Computed values

MACE-MPA-0 (machine-learned potential) predicts that ferroelectric LiTaO₃ has a formation energy from the elements of -2.9 eV per atom. In experiments on it, the formation enthalpy is -1416 kJ/mol (rhombohedral, powder, 298 K, oxide melt solution calorimetry with thermochemical cycle).
WC gives TaSbO₅ (space group I4mm) a volume per atom of 19 Å^3/atom.
PBE+U gives Ba₅Mn₅O₁₄ (space group P-3m1) a volume per atom of 15 Å^3/atom.
PET-OMat-S (machine-learned potential) gives PbCdTe2 (space group R-3m) (-0.75% biaxial strain in the (0001) plane) a volume per atom of 32 Å^3/atom.
GGA-PBEsol predicts that In₄GaP₃As₂ (space group R3m) (+1.2% biaxial strain in the (0001) plane) has a unit-cell parameter a of 4.205 Å, a unit-cell parameter c of 50.68 Å, a theoretical density of 4.954 g/cm³, a mean nearest-neighbour distance of 2.531 Å, a minimum distance from As to its nearest neighbors of 2.450 Å and a longest As–X distance (X = first-shell neighbor) of 2.628 Å.
r²SCAN+rVV10 predicts that B2 CoAl (space group Pm-3m) has an electronic density of states near the Fermi level (within about 0.2 eV) of 0.395 states/eV per atom, an average electron speed at the Fermi level of 3.177 10⁵ m/s, an isotropic shear modulus μ (Hill approximation) of 136.2 GPa, a Hill-averaged Young's modulus of 333.8 GPa, an elastic constant C11 of 337.6 GPa and an elastic constant C12 of 134.6 GPa. Measurements on it find a Young's modulus of 300 GPa.
revPBE predicts that Ni₃Ta (space group I4/mmm) (on the lattice of Ni3Fe) has an electronic density of states near the Fermi level (within about 0.2 eV) of 0.342 states/eV per atom, an average electron speed at the Fermi level of 4.739 10⁵ m/s and a largest local magnetic moment (spin contribution) of 0.000 μ_B.
PBE0@PBE gives a sheet of InTe an ionization potential of 5.6 eV.
GGA-PBE gives Cd₄Mn₂Se₃Te₃ (space group Pm) a magnetization M of 0.8 μB/atom.
EAM (force field) predicts that Ni₂Al₅ (space group R-3m) (+1.6% biaxial strain in the (0001) plane) has an energy difference ΔE with respect to the unstrained lattice of 4.057 meV/atom and an average in-plane stress (tensile positive) of 2.738 GPa.
PET-MAD-S 1.6 (machine-learned potential) predicts that Hf₄CN₂ (space group I-4m2) (-1.6% biaxial strain in the (100) plane) has an energy difference ΔE with respect to the unstrained lattice of 10.65 meV/atom and an average in-plane stress (tensile positive) of -8.242 GPa.
LAK predicts that GdYPt₂Sn₂ (space group R3m) has a largest local magnetic moment (spin contribution) of 6.912 μ_B.
MACE-MPA-0 (machine-learned potential) predicts that Ga₂AlP₃ (space group P3m1) (+0.5% biaxial strain in the (11-20) plane) has an energy difference ΔE with respect to the unstrained lattice of 0.532 meV/atom and an average in-plane stress (tensile positive) of 0.815 GPa.
GGA-PBE predicts that TlNaPb₂I₆ (space group P4/mmm) has a volume per atom of 51 Å^3/atom.
LDA gives Zn₃SSe₂ (space group P3m1) (+1% uniaxial strain along [1-100]) a calculated E_g (direct) of 1.253 eV.
PBE+D3(BJ) predicts that CdSnS₂ (space group R3m) has an elastic constant C13 of 16.15 GPa, an elastic constant C33 of 30.60 GPa, an elastic constant C44 of 8.14 GPa and a ν_VRH of 0.332.
GGA-PBEsol gives ZnSiO₃ (space group R32) (+4.5% uniaxial strain along [11-20]) an average lateral strain of -1.374 %.
GGA-PBE gives PbFe₂ZrO₆ (space group R3) (+2% uniaxial strain along [0001]) a volume per atom of 12 Å^3/atom.
GGA-PBEsol gives Ge₂N₂O (space group Cmc2₁) (+1.6% biaxial strain in the (001) plane) (remark: doubtful) a mean nearest-neighbour distance of 1.794 Å and a minimum distance from Ge to its nearest neighbors of 1.772 Å.
SevenNet-l3i5 (machine-learned potential) gives RuPd2Ni3Si3 (space group Amm2) a formation energy from the elements of -0.6 eV per atom.
GGA-PBEsol predicts that an ultrathin sheet of PbSe (+1% biaxial strain in its plane) has an ionization potential of 4.5 eV.
PET-OMAD-S+D3(BJ) (machine-learned potential) predicts that CdHg₂SeTe₂ (space group P3m1) (+1.8% shear strain between [1-100] and [11-20]) (remark: without LO-TO splitting) has a maximum zone-center phonon frequency (no LO-TO splitting) of 168 cm⁻¹.
GGA-PBE predicts that FeB₄ (space group Pnnm) (+3% biaxial strain in the (010) plane) has an electronic density of states near the Fermi level (within about 0.2 eV) of 0.313 states/eV per atom.
GGA-PBE predicts that TiTaSiGe (space group Pmmm) (+2% biaxial strain in the (001) plane) has an electronic density of states near the Fermi level (within about 0.2 eV) of 0.499 states/eV per atom, an energy difference ΔE with respect to the unstrained lattice of 7.045 meV/atom and an average in-plane stress (tensile positive) of 3.429 GPa.